I2La2Te (R-3m) was studied in r²SCAN+D4, where its calculated VBM–CBM gap equals 0.0 eV.
CaN2Zn2 (P-3m1) was studied in r²SCANh, where its calculated VBM–CBM gap equals 1.8 eV. Measurements on CaN2Zn2 (P-3m1) find a band gap of 1.8 eV (trigonal P-3m1, powder, 300 K, diffuse reflectance).
Within r²SCANh, Ag5Cu3S4 (C2/m) is found to have a calculated VBM–CBM gap of 1.7 eV.
Within HSE06, BBe2Cl2LiO3 (R3) is found to have a calculated VBM–CBM gap of 6.4 eV.
Within r²SCANh, AlBeS4Sc (P2_1/c) is found to have a calculated VBM–CBM gap of 2.4 eV.
Ge2O6Th (C2/m) was studied in DD-r²SCANH with spin-orbit coupling, where its calculated VBM–CBM gap equals 6.7 eV.
Within r2SCAN, BiCaIO2 (I4mm) is found to have a calculated VBM–CBM gap of 2.4 eV.
Within r²SCAN+rVV10, β-indium(I) chloride is found to have a calculated VBM–CBM gap of 1.6 eV.
BaCaO5Sc2 (P4/mmm) was studied in PBE, where its calculated VBM–CBM gap equals 2.4 eV.
Within HSE06, Li2NbRbS4 (I-42m) is found to have a calculated VBM–CBM gap of 3.1 eV.
Within r2SCAN, FeHf2Si2 (Immm) is found to have a calculated VBM–CBM gap of 0.0 eV.
Eu2MgWO6 (P21/c) was studied in PBE, where its calculated VBM–CBM gap equals 0.3 eV.
Within HSE06, SrReO3N (P41) is found to have a calculated VBM–CBM gap of 4.5 eV.
W2MoIr6Zn (Pm) (no spin) was studied in r2SCAN, where its calculated VBM–CBM gap equals 0.0 eV.
Within HSE06, F4NaTm (Cmcm) (remark: 4f levels left out) is found to have a calculated VBM–CBM gap of 9.4 eV.
Within r²SCAN+rVV10, CsTl4I5 (Cmcm) is found to have a calculated VBM–CBM gap of 2.4 eV.